Simulation summary

At the PBEsol level, NiTa2O6 (space group Cmmm) (remark: not the ground state) shows a volume per atom of 11.2 Å3/atom. Experimentally, NiTa2O6 (P42/mnm) has a volume of 11.33 Å³/atom (diffraction). According to r²SCAN+D3(BJ)-ATM, monoclinic benzene (C6H6) (space group P21/c, No. 14) (+3% biaxial strain in the (001) plane) has a volume per atom of 9.6 Å3/atom. Experimentally, unstrained C6H6 (P21/c) has a volume of 8.37 Å³/atom (120 K, diffraction).